First-principles data

Q: What does PET-MAD-S 1.6 (machine-learned potential) give for SnGe2C3 (space group Cc) (Cc order)?
A: The mean atomic volume is 13.2 Å³ per atom.

Q: What does PBE give for Nb2AsP (space group No. 44)?
A: The mean atomic volume is 16.9 Å³ per atom.

Task: estimate the PBEsol result for Ge3Si (space group No. 187).
Answer: mean atomic volume 22.2 Å³ per atom

Q: What does r²SCAN+rVV10 give for 6R-PbI2 (space group R-3m)?
A: The mean atomic volume is 42.6 Å³ per atom.
Experiment gives it a volume of 41.84 Å³/atom (diffraction).

Q: What does LDA give for Pd4SiGe3 (space group Pm)?
A: The mean atomic volume is 15.3 Å³ per atom.

Q: What does PBEsol give for FePtNi2 intermetallic (space group No. 47) (biaxial ε∥ = -0.8%, (001) plane)?
A: The mean atomic volume is 11.8 Å³ per atom.

Q: What does PBE give for Mg4V2O9 (space group P-3c1)?
A: The mean atomic volume is 10.2 Å³ per atom.

Q: What does LDA give for the lithium sodium arsenide Li2NaAs (space group No. 225)?
A: The mean atomic volume is 15.4 Å³ per atom.

Q: What does r²SCAN give for β-Si3N4 (space group P63/m)?
A: The mean atomic volume is 10.4 Å³ per atom.
As measured, Si3N4 (P63/m) has a volume of 10.40 Å³/atom (295 K, diffraction).

Task: estimate the PBEsol result for C14 Laves phase TiFe2.
Answer: mean atomic volume 11.8 Å³ per atom
In experiments on TiFe2 (P63/mmc), the volume is 12.89 Å³/atom (diffraction).

Q: What does PBE give for the aluminum sulfide Al2S3 (space group No. 167) (biaxial ε∥ = +3%, (0001) plane)?
A: The mean atomic volume is 18.3 Å³ per atom.

Q: What does PET-OMAD-S (machine-learned potential) give for Hg4SSe3 (space group No. 156) (biaxial ε∥ = -2.4%, (0001) plane)?
A: The mean atomic volume is 27.2 Å³ per atom.

Task: estimate the PET-OMat-S (machine-learned potential) result for Sn3SiO8 (space group No. 10).
Answer: mean atomic volume 11.4 Å³ per atom

Task: estimate the PET-MAD-S 1.6 (machine-learned potential) result for Rb5PBr2 (space group No. 123).
Answer: mean atomic volume 59.6 Å³ per atom

Task: estimate the PET-OMat-S (machine-learned potential) result for the magnesium copper oxide MgCu3O4 (space group No. 156).
Answer: mean atomic volume 11.8 Å³ per atom

Task: estimate the TPSS result for B2 TiNi (space group No. 221).
Answer: mean atomic volume 13.2 Å³ per atom
In the lab, TiNi (P21/m) shows a volume of 13.70 Å³/atom (diffraction).